First-principles data

1. lanthanum cobalt silicide (La6CoSi3) [C2/m]: DFT-r2SCAN states at Fermi level 0.61 per eV per atom
2. calcium tantalum nitride (CaTaN2) [R-3m]: DFT-r2SCAN formation energy -1.4 eV/atom [measured: formation enthalpy = -643.7 kJ/mol (powder, high-temperature oxide melt drop solution calorimetry)]
3. rubidium cobalt oxide (RbCoO2) [I-42d], transition: Néel: r²SCAN+U fit to orders, Monte Carlo Néel temperature by the fit to orders 664 K
4. Sr3Cr2W2O12 [R3m]: DFT-r2SCAN magnetic moment 0.0 μB/atom
5. TaZnAl intermetallic [Imma]: DFT-r2SCAN magnetic moment 0.0 μB/atom
6. CsSbBr6 [F-43m]: DFT-r2SCAN density 3.74 g/cm³, energy above competing phases 13 meV/atom, cohesive energy 2.33 eV/atom
7. CsAs2F7 [C2/m]: DFT-HSE06 calculated band gap 6.1 eV
8. U2SiN4 [I4/mmm]: DFT-r2SCAN volume 11 Å³/atom
9. EuOBr [P4/nmm]: DFT-r2SCAN formation energy -2.7 eV/atom
10. nickel manganese sulfide (NiMnS2) [R-3m]: DFT-HSE06 calculated band gap 1.6 eV
11. Ni6O7 [C2/m]: r²SCAN+U volume 10 Å³/atom
12. Mg5Ca3Si4O16 [Pm]: DFT-r2SCAN electronic permittivity by r2SCAN 2.75
13. CaIrSn2 intermetallic [Cmcm]: DFT-PBE density 8.56 g/cm³, energy above competing phases -79 meV/atom, cohesive energy 4.46 eV/atom, states at Fermi level 0.39 per eV per atom
14. LiCuNbO4 [C2/c]: r²SCAN+D4 volume 11 Å³/atom
15. Y5Re2O12 [C2/m]: DFT-PBE formation energy -2.9 eV/atom
16. HfBiO3F [Pc]: DFT-HSE06 volume 14 Å³/atom
17. lutetium copper telluride (LuCuTe2) [P3m1]: DFT-HSE06 calculated least direct gap 2.14 eV
18. MgFeMo2O8 [C2/m]: r²SCAN+U volume 13 Å³/atom
19. Heusler Pd2HoSb: DFT-r2SCAN (remark: 4f levels left out) calculated band gap 0.0 eV
20. Mn9Al intermetallic [C2221]: DFT-r2SCAN volume 14 Å³/atom
21. SbBr3 [Pnma]: r²SCAN+rVV10 magnetic moment 0.0 μB/atom
22. V4Mo3Sn intermetallic [Im-3m]: DFT-PBE formation energy 0.0 eV/atom
23. Fe3Se4Br [Pmn21]: r²SCAN+rVV10 volume 25 Å³/atom
24. chromium tantalum oxide (CrTaO4) [I41md]: r²SCAN+U largest atomic moment 2.44 μB, magnetisation 0.00 T, lead of parallel spins over the best other order -1 meV per magnetic atom